Simulation summary

* ScHf<sub>2</sub>Si<sub>2</sub> (scandium hafnium silicide) (space group P4/mbm, tetragonal): r2SCAN lattice parameter a 7.020 angstrom, lattice parameter c 3.697 angstrom, ρ 8.350 g/cm³, average nearest-neighbour interatomic distance 2.642 angstrom, min. internuclear distance 2.464 angstrom
* Mg<sub>2</sub>AlBiO<sub>6</sub> (magnesium aluminum bismuth oxide) (space group R3, rhombohedral): r2SCAN lattice parameter a 5.160 angstrom, lattice parameter c 13.78 angstrom
* Sc<sub>2</sub>PS (space group Pmmn, orthorhombic): r2SCAN lattice parameter a 3.722 angstrom, lattice parameter b 5.257 angstrom, lattice parameter c 7.478 angstrom, ρ 3.471 g/cm³, average nearest-neighbour interatomic distance 2.598 angstrom, S–neighbour distance averaged over the 6 closest atoms 2.666 angstrom
* Au<sub>6</sub>AgIn<sub>2</sub>Sb (gold silver indium antimonide) (space group Cm, monoclinic): r2SCAN lattice parameter a 13.82 angstrom, lattice parameter b 4.689 angstrom, lattice parameter c 7.807 angstrom
* Zr<sub>4</sub>C<sub>2</sub>SbS (space group P-6m2, hexagonal): r2SCAN lattice parameter a 3.438 angstrom, lattice parameter c 13.11 angstrom, ρ 6.717 g/cm³, average nearest-neighbour interatomic distance 2.463 angstrom, min. internuclear distance 2.329 angstrom
* Mo2P3As (space group Cm): r2SCAN lattice parameter a 11.36 angstrom, lattice parameter b 3.182 angstrom, lattice parameter c 5.079 angstrom
* Ca<sub>2</sub>MgPt<sub>4</sub>Si<sub>3</sub> (calcium magnesium platinum silicide) (space group P-4m2, tetragonal): r2SCAN lattice parameter a 4.187 angstrom, lattice parameter c 10.25 angstrom
* rock-salt BaO (space group Fm-3m, cubic), As-on-O substitution, sublattice concentration 1/16: r2SCAN lattice parameter a 5.627 angstrom, average distance from the impurity site to the 6 nearest atoms 3.047 angstrom, volumetric strain based on volume per atom 4.549 %
* Ga<sub>4</sub>Al<sub>4</sub>NP<sub>7</sub> (space group P1, triclinic): r2SCAN lattice parameter a 3.793 angstrom, lattice parameter b 6.535 angstrom, lattice parameter c 12.52 angstrom
* RhCo2Ni (space group I4/mmm): r2SCAN lattice parameter a 3.624 angstrom, lattice parameter c 7.165 angstrom, ρ 9.864 g/cm³, average nearest-neighbour interatomic distance 2.548 angstrom, min. internuclear distance 2.548 angstrom
* Ag-Cu-Al compound Ag<sub>2</sub>Cu<sub>3</sub>Al<sub>8</sub> (space group Cmmm, orthorhombic), In-on-Ag substitution, sublattice concentration 1/4: r2SCAN lattice parameter a 8.232 angstrom, lattice parameter b 12.73 angstrom, lattice parameter c 4.116 angstrom, average distance from the impurity site to the 8 nearest atoms 2.746 angstrom, volumetric strain based on volume per atom 3.089 %
* Nb-Pt-Ag compound Nb<sub>6</sub>PtAg (space group Pm-3, cubic), Li-on-Ag substitution, sublattice concentration 1/4: r2SCAN lattice parameter a 5.186 angstrom, average distance from the impurity site to the 12 nearest atoms 2.868 angstrom, volumetric strain based on volume per atom -0.533 %
* Y-Pd-Zn compound Y<sub>3</sub>Pd<sub>2</sub>Zn (space group P4/mmm, tetragonal), Li-on-Pd substitution, sublattice concentration 1/8: r2SCAN lattice parameter a 3.547 angstrom, lattice parameter c 10.47 angstrom, average distance from the impurity site to the 14 nearest atoms 3.262 angstrom, volumetric strain based on volume per atom 0.926 %
* Ti-Pt-Pd-Ga compound Ti<sub>2</sub>PtPdGa<sub>2</sub> (space group P-6m2, hexagonal), Hg-on-Ga substitution (next to 3 Pd, 2 Pt and 6 Ti), Hg doping level: 6.25%: r2SCAN lattice parameter a 4.411 angstrom, lattice parameter c 5.426 angstrom, average distance from the impurity site to the 11 nearest atoms 2.817 angstrom, volumetric strain based on volume per atom 0.523 %
* CoIrAl6 (space group Cm): PBEsol lattice parameter a 4.839 angstrom, lattice parameter b 2.797 angstrom, lattice parameter c 17.49 angstrom, ρ 5.818 g/cm³, average nearest-neighbour interatomic distance 2.648 angstrom, Ir–neighbour distance averaged over the 12 closest atoms 2.684 angstrom
* Mn-Fe compound MnFe<sub>3</sub> (space group P4/mmm, tetragonal), Cr-on-Mn substitution, Cr doping level: 12.5%: PBEsol (remark: doubtful) lattice parameter a 2.772 angstrom, lattice parameter c 5.616 angstrom, average distance from the impurity site to the 8 nearest atoms 2.407 angstrom, volumetric strain based on volume per atom 0.323 %
* In<sub>6</sub>Ga<sub>2</sub>PtO<sub>8</sub> (indium gallium platinum oxide) (space group Fm-3m, cubic): r2SCAN lattice parameter a 10.03 angstrom; vs experimental value: a = 10.013 Å (powder, diffraction)
* Mg-Ir-Rh-In compound Mg<sub>3</sub>Ir<sub>2</sub>RhIn<sub>3</sub> (space group P-62m, hexagonal): r2SCAN lattice parameter a 7.657 angstrom, lattice parameter c 3.142 angstrom
* AlB2-type VB<sub>2</sub>, Co-on-vanadium substitution, sublattice concentration 1/8: PBEsol lattice parameter a 2.982 angstrom, lattice parameter c 2.984 angstrom, average distance from the impurity site to the 12 nearest atoms 2.276 angstrom, volumetric strain based on volume per atom -0.234 %
* CdZn2STe2 (space group Imm2), Br substituting for S, 1 in 5: r2SCAN lattice parameter a 4.315 angstrom, lattice parameter b 4.325 angstrom, lattice parameter c 18.16 angstrom, average distance from the impurity site to the 4 nearest atoms 2.877 angstrom, volumetric strain based on volume per atom 3.188 %
* Be-Fe compound Be<sub>12</sub>Fe (space group I4/mmm, tetragonal), Pt-on-Fe substitution, sublattice concentration 1/4: PBEsol lattice parameter a 7.140 angstrom, lattice parameter c 4.078 angstrom, average distance from the impurity site to the 20 nearest atoms 2.640 angstrom, volumetric strain based on volume per atom 1.320 %
* HfTiInN (hafnium titanium indium nitride) (space group P-3m1, trigonal), Nb-on-Ti substitution, sublattice concentration 1/8: r2SCAN lattice parameter a 3.175 angstrom, lattice parameter c 14.36 angstrom, average distance from the impurity site to the 3 nearest atoms 2.188 angstrom, volumetric strain based on volume per atom 0.594 %
* ZnO (space group I4/m): HSE06 lattice parameter a 8.238 angstrom, lattice parameter c 3.371 angstrom, ρ 4.726 g/cm³, average nearest-neighbour interatomic distance 1.912 angstrom, min. internuclear distance 1.912 angstrom; vs experimental value: ZnO (zincite, P63mc): density 5.675 g/cm³ (298 K, theoretical, from X-ray diffraction)
* Cu<sub>2</sub>ZnSnS<sub>4</sub> (copper zinc tin sulfide) (space group Pmn2<sub>1</sub>, orthorhombic), Ta-on-Sn substitution, sublattice concentration 1/4: r2SCAN lattice parameter a 7.628 angstrom, lattice parameter b 6.573 angstrom, lattice parameter c 6.290 angstrom, average distance from the impurity site to the 4 nearest atoms 2.349 angstrom, volumetric strain based on volume per atom -0.582 %
* Sr-Mg-Pt compound SrMg<sub>11</sub>Pt (space group C2/m, monoclinic), La-on-Sr substitution, sublattice concentration 1/4: r2SCAN lattice parameter a 5.717 angstrom, lattice parameter b 14.38 angstrom, lattice parameter c 7.729 angstrom, average distance from the impurity site to the 20 nearest atoms 3.696 angstrom, volumetric strain based on volume per atom -0.565 %
* Ni-Co-Al compound NiCoAl<sub>5</sub> (space group P4/mmm, tetragonal): r2SCAN lattice parameter a 4.010 angstrom, lattice parameter c 6.109 angstrom, ρ 4.268 g/cm³, average nearest-neighbour interatomic distance 2.470 angstrom, Ni–neighbour distance averaged over the 12 closest atoms 2.718 angstrom
* CsAuTe<sub>2</sub>Se (space group C2/c, monoclinic), Ag-on-Au substitution, sublattice concentration 1/6: r2SCAN lattice parameter a 6.947 angstrom, lattice parameter b 13.59 angstrom, lattice parameter c 8.325 angstrom, average distance from the impurity site to the 2 nearest atoms 2.673 angstrom, volumetric strain based on volume per atom -0.090 %
* Rb<sub>2</sub>PdF<sub>2</sub>Cl<sub>2</sub> (space group Pmm2, orthorhombic): r2SCAN lattice parameter a 3.926 angstrom, lattice parameter b 6.783 angstrom, lattice parameter c 6.776 angstrom
* Na2SrSnI6 (space group R3), Hg substituting for Na (site 2 of 2), 1 in 6: r2SCAN lattice parameter a 8.082 angstrom, lattice parameter c 22.16 angstrom, average distance from the impurity site to the 6 nearest atoms 3.318 angstrom, volumetric strain based on volume per atom 0.611 %
* Zr4Ru7Ge6 (space group Im-3m): r2SCAN lattice parameter a 8.137 angstrom
* Sn<sub>3</sub>S<sub>5</sub>Se, Bi-on-S substitution (site 2 of 2) in a sheet, sublattice concentration 1/20: r2SCAN lattice parameter a 6.429 angstrom, vertical distance between the top and bottom atoms 3.527 angstrom, average distance from the impurity site to the 3 nearest atoms 2.986 angstrom, per-atom area change ΔA/A<sub>0</sub> 0.766 %
* Li<sub>6</sub>PO<sub>5</sub>Br (space group F-43m, cubic): r2SCAN lattice parameter a 8.271 angstrom; vs experimental value: a = 8.297 Å (X-ray diffraction)